Calculated properties

Compound  Symmetry  Functional  Result  expt.
BaHo2ZnO5  Pnma  revPBE+D3  cell parameter a 12.292 angstrom; b lattice parameter 5.695 angstrom; lattice parameter c 7.047 angstrom  a = 12.342, b = 5.712, c = 7.071 Å (powder X-ray Rietveld refinement, on the paper's own axes)
tetragonal diplatinum silicide  -  BEEF-vdW  cell parameter a 3.990 angstrom; lattice parameter c 6.027 angstrom  a = 3.93, c = 5.91 Å (tetragonal)
Au  Fm-3m  OFR2  cell parameter a 4.097 angstrom  a = 4.078 Å (fcc, 298 K)
tetragonal LaC2  I4/mmm  BLYP  cell parameter a 4.034 angstrom; lattice parameter c 6.627 angstrom  a = 3.934, c = 6.572 Å (CaC2 type, 297 K, neutron diffraction)
chalcanthite (CuSO4·5H2O)  -  DFT-HSE06  cell parameter a 5.961 angstrom; b lattice parameter 6.052 angstrom; lattice parameter c 11.062 angstrom; unit cell angle ∠(b, c) 77.77 °; lattice parameter β 82.21 °; γ 73.18 °  a = 5.968, b = 6.096, c = 10.637 Å (single crystal, 100 K, single-crystal X-ray diffraction, on the paper's own axes)
zircon-type holmium orthovanadate  -  r2SCAN+D4  cell parameter a 7.072 angstrom; lattice parameter c 6.241 angstrom  a = 7.123, c = 6.289 Å (zircon, powder XRD)
Pb4V2O4(Se2O5)(SeO3)4  Fdd2  DFT-PBEsol  cell parameter a 12.218 angstrom; b lattice parameter 24.954 angstrom; lattice parameter c 13.054 angstrom  a = 12.215, b = 25.029 Å (single crystal, 296 K, single-crystal X-ray diffraction, on the paper's own axes)
spinel CdCr2Se4  Fd-3m  vdW-DF3-opt2  cell parameter a 10.766 angstrom  a = 10.755 Å (spinel)